Compound, Symmetry, Functional, Volume [Å³ per atom], measured
TlCd(NO2)3, R3, DFT-r2SCAN, 13.9, volume = 14.07 Å³/atom (diffraction)
NaTlCr2O4, C2/m, DFT-PBE, 12.4, -
Y2Sn5, Pmmn, DFT-r2SCAN, 26.5, -
Cu2MnO4, Pmmn, DFT-r2SCAN, 10.6, -
SrPdIn4, Cmcm, DFT-r2SCAN, 24.7, -
La4O4Te3Br4, P2, r2SCAN+rVV10, 27.5, -
Pb2MnTeO6, C2/m, r2SCAN+U, 13.3, -
LuHg2F7, Fd-3m, DFT-r2SCAN, 13.7, -
MgZnBe4N4, P-3m1, HSEsol, 7.5, -
Mg2Ni3FeO8, R3m, DFT-r2SCAN, 9.9, -
CsMnFeTe3, C2/m, r2SCAN+rVV10, 34.1, -
LaBiFe2O6, R3, r2SCAN+rVV10, 12.1, -
ZrCuSiAs-type LaZnAsO, -, r2SCAN+rVV10, 18.7, -
GdTiVB6, Pmma, DFT-PBE, 9.6, -
RbBaGdH6, Imm2, DFT-r2SCAN, 18.0, -
MgHF3·H2O, P1, DFT-r2SCAN, 8.3, -